First-principles data

[HSE] InAl2Ga3N6 (indium aluminum gallium nitride) [P1, #1] (remark: doubtful: it includes the strain energy of another functional's geometry): enthalpy of mixing ΔH_mix from the P31m end members InGa5N6 and InAl5N6 = -1.579 meV/atom
[HSE06+D3] Cu2SnBr6 [R-3], at 4 GPa: calculated direct gap Eg,dir = 1.832 eV
[BEEF-vdW] LaYTl2Te4 (lanthanum yttrium thallium telluride) [P2/m, #10]: mh* (harmonic average over directions) = 0.298 m0
[TM] AlPt2Zn2Ga2 [R-3m] (remark: doubtful: it includes the strain energy of another functional's geometry): enthalpy of formation = -0.40 eV atom⁻¹
[vdW-DF2] Cu1 P1 Se2 Tl2 [I-4m2, #119]: volume per atom = 31.3 Å3/atom
[LDA] intermetallic LaAl4 [I4/mmm, #139], on the lattice of SrAl4: near-Fermi-level density of states (DOS, window half-width ≈ 0.2 eV) = 0.534 states/eV per atom
[r²SCAN] Al4 As2 P1 Sb1 [R3m, #160], +2% uniaxial strain along [0001] (remark: without LO-TO splitting): highest Γ-point phonon frequency = 420 cm-1
[GGA-PBEsol] ZrVGa [P4/nmm]: minimum optical phonon frequency ω_min at the Γ point (imaginary modes negative) = 112.5 cm-1
[HSE06+D3(BJ)] Hf1 Nb1 Se2 Te2 [P-3m1, #164]: calculated band gap = 0.00 eV
[MACE-MPA-0 (machine-learned potential)] Bi1 O4 P1 [Cmcm, #63]: volume per atom = 13.8 Å3/atom [lab value: Bi1 O4 P1 (P21/m): volume = 13.44 Å³/atom (diffraction)]
[PET-MAD-S 1.6 (machine-learned potential)] F4 La2 S2 Sr1 [I4/mmm, #139], +1% biaxial strain in the (001) plane: E_strained − E_unstrained = 1.602 meV/atom, ⟨σ∥⟩ (tension positive) = 1.399 GPa
[PET-OMat-S (machine-learned potential)] Ag1 Be1 Cu1 Sn1 Te4 [I-4, #82]: G_VRH = 16.36 GPa, Young's modulus (Voigt–Reuss–Hill average) = 43.79 GPa, ω_max(Γ) of the simulation cell = 438.6 cm-1, enthalpy of mixing ΔH_mix from the I-42m end members BeCu2SnTe4 and BeAg2SnTe4 = 3.055 meV/atom, Poisson's ratio (Voigt–Reuss–Hill average) = 0.338, longitudinal acoustic velocity (polycrystalline average) = 3.412 km/s
[MACE-MPA-0 (machine-learned potential)] Cu1 O1 Pd1 Sb1 [P4/nmm, #129]: volume per atom = 19.4 Å3/atom
[LDA] intermetallic Mg2NiCu [Fm-3m, #225]: near-Fermi-level density of states (DOS, window half-width ≈ 0.2 eV) = 0.400 states/eV per atom, Fermi velocity averaged over the Fermi surface = 8.182 10⁵ m/s
[GGA-PBEsol] C1 Hf1 N1 Nb1 [R3m, #160]: near-Fermi-level density of states (DOS, window half-width ≈ 0.2 eV) = 0.330 states/eV per atom, Fermi velocity averaged over the Fermi surface = 6.746 10⁵ m/s
[r²SCAN] Pb6 S3 Se2 Te1 [C2/m, #12]: enthalpy of formation = -0.64 eV atom⁻¹
[GGA-PBEsol] intermetallic PdCd2 [P-3m1, #164]: minimum optical phonon frequency ω_min at the Γ point (imaginary modes negative) = 63.49 cm-1
[LDA] CdHgZn4S4Se2 [Cm] (remark: doubtful): mh* (harmonic average over directions) = 0.219 m0
[r2SCAN+SOC] MnFe2ZnN (manganese iron zinc nitride) [P4/mmm, #123]: near-Fermi-level density of states (DOS, window half-width ≈ 0.2 eV) = 0.463 states/eV per atom, highest spin magnetic moment among all atomic sites = 3.422 Bohr magnetons, magnitude of the largest atomic orbital magnetic moment = 0.040 Bohr magnetons
[GGA-PBEsol] LiTl4Br3I2 [C2/m]: volume per atom = 34.7 Å3/atom
[HSE] intermetallic Fe7Pd [Im-3m, #229]: volume per atom = 12.7 Å3/atom
[GGA-PBEsol] Ge2 Te2 Ti1 Zr1 [P4mm, #99]: G_VRH = 67.22 GPa, Young's modulus (Voigt–Reuss–Hill average) = 164.8 GPa, single-crystal elastic constant C11 = 169.8 GPa, single-crystal elastic constant C12 = 71.83 GPa, single-crystal elastic constant C13 = 67.16 GPa, single-crystal elastic constant C33 = 152.0 GPa
[GGA-PBEsol] intermetallic PtAg8 [I4/mmm, #139]: calculated band gap = 0.00 eV
[r²SCAN] PbSiCSn [P3m1]: near-Fermi-level density of states (DOS, window half-width ≈ 0.2 eV) = 0.307 states/eV per atom, Fermi velocity averaged over the Fermi surface = 7.948 10⁵ m/s